[rVV10] C3H6N8O6 (space group P-1), external pressure of 2 GPa (remark: doubtful: the cell isn't fully relaxed): calculated smallest direct gap = 1.485 eV
[r2SCAN] MnCo5Ga4 (space group P4/mmm) (remark: doubtful: the cell isn't fully relaxed): transverse speed of sound in a polycrystal = 3.192 km/s, elastic Debye temperature = 467.2 K
[SCAN0] CdHfF6 (space group P3): calculated band gap = 7.0 eV
[optPBE-vdW] Nb3V5Pt (space group Imm2): density of states within about 0.2 eV of the Fermi level = 0.996 states/eV per atom
[r2SCAN] Ca2Rh2Zn (space group Immm): density = 5.823 g/cm³, mean distance to the nearest neighbour = 2.710 Å, lattice constant a = 4.080 Å, lattice constant b = 5.673 Å, lattice constant c = 8.657 Å, mean distance from the Rh site to its 4 nearest neighbours = 2.678 Å
[r2SCAN] In3Ga2P5 (space group I-4m2): formation energy = -0.4 eV/atom
[rSCAN] LaC2 (space group Fm-3m): volume = 18 Å³/atom [experiment: LaC2 (I4/mmm): volume 16.95 Å³/atom (diffraction)]
[EAM (force field)] Ni3Cu (space group Pmm2): volume = 11 Å³/atom
[HSE06] Nb5Pb (space group Cmmm), -1% (010) biaxial strain: density of states within about 0.2 eV of the Fermi level = 0.626 states/eV per atom, energy relative to the unstrained cell = 3.357 meV/atom, mean in-plane stress, positive in tension = -2.819 GPa
[HSE06] BaSr3Zr4O12 (space group P-42m), (001) biaxial strain, ε_∥ = +1%, ε_⊥ = 0: calculated band gap = 5.0 eV
[PBEsol] BeTl2GeTe4 (space group I-42m), I-42m order with 33% unlike pairs: formation energy = -0.2 eV/atom
[PET-OMat-S (machine-learned potential)] Sc3Fe2Ru6Ni (space group R-3m): bulk modulus = 174 GPa
[EV93] Cu2GaAlSe4 (space group Fmm2): calculated band gap = 0.6 eV [experiment: CuAl0.5Ga0.5Se2 (alloy): band gap 2.21 eV (single crystal, 10 K, from A exciton series, wavelength-modulated reflectivity)]
[rMGGAC] tetragonal Mo2N: calculated band gap = 0.0 eV [experiment: Mo2N (phase not stated): band gap 0 eV (a metal, no gap)]
[HSE06] CsKRhF6 (space group P3m1), applied [0001]–[1-100] shear of +1.5%: magnetic moment = 0.1 μB/atom
[PBEsol] alpha-Ta, +0.5% (111) biaxial strain: density of states within about 0.2 eV of the Fermi level = 1.341 states/eV per atom, mean Fermi velocity = 6.008 10⁵ m/s, energy relative to the unstrained cell = 0.957 meV/atom, mean in-plane stress, positive in tension = 1.511 GPa